Computed values

compound & symmetry & functional & result & lab value \\
\hline
TaTi2C2Si & P-6m2 & SevenNet-0 (machine-learned potential) & elastic tensor component C$_{44}$ 105.6 GPa; ν$_{VRH}$ 0.307; aggregate compressional wave velocity V$_{P}$ 6.676 km s⁻¹; transverse acoustic velocity v$_{T}$ in polycrystalline form 3.520 km s⁻¹; Debye characteristic temperature from elastic data 506.1 K & - \\
fcc Ti & - & PBE & elastic tensor component C$_{44}$ 58.40 GPa & - \\
rock-salt HfN & Fm-3m & PBE & elastic tensor component C$_{44}$ 125.9 GPa; ν$_{VRH}$ 0.250; aggregate compressional wave velocity V$_{P}$ 5.941 km s⁻¹; transverse acoustic velocity v$_{T}$ in polycrystalline form 3.432 km s⁻¹; Debye characteristic temperature from elastic data 501.4 K & C44 150 GPa (rock salt), Poisson's ratio 0.28 (sound velocity), Debye temperature 291 K (NaCl type, 298 K, diffraction, X-ray Debye-Waller factors) \\
tetragonal C$_{2}$NbTa & P4/mmm & PET-OMat-S (machine-learned potential) & elastic tensor component C$_{44}$ 130.0 GPa & - \\
TaW2Cr2 & I4/mmm & MACE-MPA-0 (machine-learned potential) & elastic tensor component C$_{44}$ 69.57 GPa & - \\
Fe3Al3S4O4 & R3m & PET-OMat-S (machine-learned potential) & elastic tensor component C$_{44}$ 48.17 GPa & - \\
Cs4IrPtF12 & P-3m1 & SevenNet-l3i5 (machine-learned potential) & elastic tensor component C$_{44}$ 3.82 GPa & - \\
CuAu-I ordered InGaAs2 & P-4m2 & PBEsol & elastic tensor component C$_{44}$ 41.78 GPa; ν$_{VRH}$ 0.277; H$_{V}$ (empirical estimate) 4.828 GPa; aggregate compressional wave velocity V$_{P}$ 4.358 km s⁻¹; transverse acoustic velocity v$_{T}$ in polycrystalline form 2.419 km s⁻¹; Debye characteristic temperature from elastic data 272.9 K & - \\